Calculated properties

crystal, symmetry, system, functional, remark, result, measured
BaTeS3, Pnma, (210) surface, r2SCAN+rVV10, -, surface energy 0.37 J/m2, -
orthorhombic HoCoGe, Pnma, -, DFT (r2SCAN), 4f moments left out, largest atomic moment 1.27 μB; magnetisation 0.00 T; size of the spin polarisation at Fermi level 0.00 %; lead of parallel spins over the best other order -65 meV per magnetic atom, "saturation moment per atom 2.833 μB (polycrystal, 5 K, SQUID magnetization at 5 T)"
tetragonal Cu3SbSe4 (111) surface, I-42m, -, r2SCAN+rVV10, -, surface energy 0.46 J/m2, -
triclinic Ca4TiN4, P-1, -, hybrid DFT (HSE06), -, calculated band gap 2.51 eV, -
orthorhombic RhZn6 (110) surface, Cmmm, -, r2SCAN+rVV10, -, surface energy 1.25 J/m2, -
monoclinic ordered Hg0.5Zn0.5Te0.75S0.25, C2, -, phonons at Γ and the response to a field (r2SCAN+rVV10), -, "static permittivity, as AMSET was given it 16.1; polar phonon's effective energy 15 meV", -
rhombohedral ordered Sn0.25Si0.75Te, R3m, -, r2SCAN+rVV10, -, formation energy 0.15 eV/atom, -
SnSb2Te3, P-3m1, -, r2SCAN+rVV10, -, bulk modulus 35 GPa, -
B2 PdAl, Pm-3m, element: Pd, "r2SCAN, harmonic", -, "lowest optical phonon at Γ (negative if imaginary) by r2SCAN 237 cm⁻¹; highest phonon at Γ without the LO shift by r2SCAN 237 cm⁻¹; lowest phonon among the waves that double the cell (negative if imaginary) by r2SCAN 94 cm⁻¹; most imaginary phonon (negative, or 0 if there is none) by r2SCAN 0 cm⁻¹; top of the phonon spectrum by r2SCAN 332 cm⁻¹; mean phonon frequency by r2SCAN 182 cm⁻¹", -
monoclinic Sr2MgReO6, C2/m, -, DFT (r2SCAN), -, contrast of the reflectance between polarisations at 633 nm 1 points; mean ε2 of the transitions between bands from 800 to 2500 nm 0.5; mean absorption of a small sphere in water from 700 to 1350 nm 1.08 μm² per μm³; mean absorption of a small sphere in water from 400 to 700 nm 0.4 μm² per μm³, -
hexagonal aluminium monoselenide, P63/mmc, -, "derived from AMSET without the carriers' screening of phonons (r2SCAN's bands fitted to HSE06's, with spin-orbit coupling), and from the phonons' Boltzmann equation (r2SCAN+rVV10)", -, peak figure of merit with electrons at 600 K for the lattice scaled from 300 K 0.113, -
TlTeS, P1, -, HSEsol, -, volume 29.7 Å³/atom, -
Na2InTi(PO4)3, Cc, -, DFT (r2SCAN), -, bulk modulus 101 GPa, -
Cd2Mn3O8, C2/m, "temperature: 300, mass of: Cd, mass: 300.0", "Boltzmann equation in r2SCAN+U, with Cd's mass set to 300", -, "mean width of the phonons, as a share of their frequency, at 300 K by the Boltzmann equation in r2SCAN+U, with one element's mass changed 1.10 %; share of the lattice thermal conductivity that is tunnelling between modes at 300 K by the Boltzmann equation in r2SCAN+U, with one element's mass changed 3.00 %; share of the heat-carrying phonons' scattering that is by four-phonon collisions at 300 K by the Boltzmann equation in r2SCAN+U, with one element's mass changed 5.0 %; free path beyond which half of the heat is carried at 300 K by the Boltzmann equation in r2SCAN+U, with one element's mass changed 74.4 nm", -
Zn3Ti2O7, Cmc21, (100) surface, DFT (r2SCAN), -, surface energy 1.02 J/m2, -
tetragonal ordered CdGe0.5Si0.5As2, I-4, -, r2SCAN's bands fitted to HSE06's (with spin-orbit coupling), -, "band gap of the bands used, in HSE06 with spin-orbit coupling 1.01 eV", -
MgRhP, P21/c, -, r2SCAN+rVV10, -, shear modulus 57 GPa; Young's modulus 148 GPa, -
CdSc2Se4, Fd-3m, -, TASK, -, calculated band gap 1.46 eV, -
orthorhombic Ca2Ag5 (110) surface, Ibam, -, DFT (r2SCAN), -, work function 2.94 eV, -
BaAg4Te3, Cmcm, element: Te, "a learned potential, harmonic, on a structure that the potential relaxed and DFT didn't", -, "lowest optical phonon at Γ (negative if imaginary) by a learned potential 9 cm⁻¹; highest phonon at Γ without the LO shift by a learned potential 148 cm⁻¹; lowest phonon among the waves that double the cell (negative if imaginary) by a learned potential -9 cm⁻¹; most imaginary phonon (negative, or 0 if there is none) by a learned potential -9 cm⁻¹; top of the phonon spectrum by a learned potential 148 cm⁻¹", -
rhombohedral YCu3Se3, R-3, -, hybrid DFT (HSE06), without LO-TO splitting, highest zone-center phonon frequency 201 cm-1, -
trigonal TaVC (0001) surface, P3m1, -, DFT (r2SCAN), -, surface energy 2.88 J/m2, -
orthorhombic La2SnO, Cmcm, -, DFT (r2SCAN), -, net magnetic moment 0.00 μB/atom, -
hafnon (hafnium(IV) silicate), -, -, Boltzmann equation in r2SCAN, -, "share of the lattice thermal conductivity that is tunnelling between modes at 300 K by the Boltzmann equation in r2SCAN 1.60 %; ratio of the best direction's lattice thermal conductivity to the worst's at 300 K by the Boltzmann equation in r2SCAN 1.15; lattice thermal conductivity in its worst direction at 300 K by the Boltzmann equation in r2SCAN 19.34 W/(m K); mean width of the phonons, as a share of their frequency, at 300 K by the Boltzmann equation in r2SCAN 1.00 %; mean lattice thermal conductivity at 300 K by the Boltzmann equation in r2SCAN 20.28 W/(m K); mean lattice thermal conductivity in r2SCAN at 300 K in grains of 20 nm 5.98 W/(m K)", "thermal conductivity 13.3 W/(m K) (polycrystal, 97.6% dense, 303 K, laser flash and hot disk)"